Relaxed structures from a DFT study of 2H-MoTe2 (P63/mmc) with As on 1.56% of the Te sites (4.1×10²⁰ cm⁻³); bulk layered crystal, periodic array of neutral dopants, at the undoped r2SCAN+rVV10 lattice

They can include metastable forms, forms that only their symmetry keeps from distorting, and reference structures, such as a clean host or a free molecule. Many lattices were held, and may come from another functional.

A doped cell (1 As, 32 Mo and 63 Te atoms, net moment 0.4 μB), relaxed in r2SCAN+rVV10 on the undoped crystal's lattice:
96
Lattice="7.0844 -12.2706 0 -7.0844 -12.2706 0 0 0 -14.1809" pbc="T T T"
Te 0 -20.45 -12.413
Te -1.771 -17.386 -12.415
Te 1.771 -17.386 -12.415
Te -3.545 -14.314 -12.415
Te 0 -14.316 -12.419
Te 3.545 -14.314 -12.415
Te -5.312 -11.249 -12.413
Te -1.774 -11.246 -12.415
Te 1.774 -11.246 -12.415
Te 5.312 -11.249 -12.413
Te -3.545 -8.182 -12.412
Te 0 -8.18 -12.416
Te 3.545 -8.182 -12.412
Te -1.771 -5.113 -12.416
Te 1.771 -5.113 -12.416
Te 0 -2.042 -12.412
Mo 0 -22.496 -10.617
Mo -1.768 -19.43 -10.611
Mo 1.768 -19.43 -10.611
Mo -3.542 -16.361 -10.618
Mo 0 -16.36 -10.619
Mo 3.542 -16.361 -10.618
Mo -5.313 -13.29 -10.611
Mo -1.77 -13.294 -10.619
Mo 1.77 -13.294 -10.619
Mo 5.313 -13.29 -10.611
Mo -3.545 -10.227 -10.611
Mo 0 -10.226 -10.618
Mo 3.545 -10.227 -10.611
Mo -1.771 -7.158 -10.617
Mo 1.771 -7.158 -10.617
Mo 0 -4.09 -10.617
Te 0 -20.46 -8.813
Te -1.77 -17.382 -8.822
Te 1.77 -17.382 -8.822
Te -3.54 -14.315 -8.822
Te 0 -14.316 -8.824
Te 3.54 -14.315 -8.822
Te -5.321 -11.244 -8.813
Te -1.77 -11.25 -8.822
Te 1.77 -11.25 -8.822
Te 5.321 -11.244 -8.813
Te -3.542 -8.18 -8.82
Te 0 -8.181 -8.823
Te 3.542 -8.18 -8.82
Te -1.772 -5.112 -8.823
Te 1.772 -5.112 -8.823
Te 0 -2.045 -8.82
Te -1.755 -19.456 -5.353
Te 1.755 -19.456 -5.353
Te -3.545 -16.362 -5.363
Te 0 -16.366 -5.364
Te 3.545 -16.362 -5.363
Te -5.329 -13.266 -5.353
Te -1.776 -13.291 -5.364
Te 1.776 -13.291 -5.364
Te 5.329 -13.266 -5.353
Te -3.574 -10.226 -5.353
Te 0 -10.222 -5.363
Te 3.574 -10.226 -5.353
Te -1.769 -7.157 -5.366
Te 1.769 -7.157 -5.366
Te 0 -4.093 -5.366
As 0 -22.496 -5.117
Mo 0 -20.501 -3.556
Mo -1.771 -17.387 -3.571
Mo 1.771 -17.387 -3.571
Mo -3.545 -14.313 -3.571
Mo 0 -14.316 -3.571
Mo 3.545 -14.313 -3.571
Mo -5.357 -11.223 -3.556
Mo -1.775 -11.247 -3.571
Mo 1.775 -11.247 -3.571
Mo 5.357 -11.223 -3.556
Mo -3.534 -8.176 -3.57
Mo 0 -8.176 -3.569
Mo 3.534 -8.176 -3.57
Mo -1.767 -5.115 -3.569
Mo 1.767 -5.115 -3.569
Mo 0 -2.054 -3.57
Te -1.773 -19.433 -1.772
Te 1.773 -19.433 -1.772
Te -3.543 -16.361 -1.777
Te 0 -16.363 -1.776
Te 3.543 -16.361 -1.777
Te -5.318 -13.293 -1.772
Te -1.773 -13.292 -1.776
Te 1.773 -13.292 -1.776
Te 5.318 -13.293 -1.772
Te -3.545 -10.221 -1.772
Te 0 -10.225 -1.777
Te 3.545 -10.221 -1.772
Te -1.77 -7.157 -1.768
Te 1.77 -7.157 -1.768
Te 0 -4.091 -1.768
Te 0 -22.496 -1.703
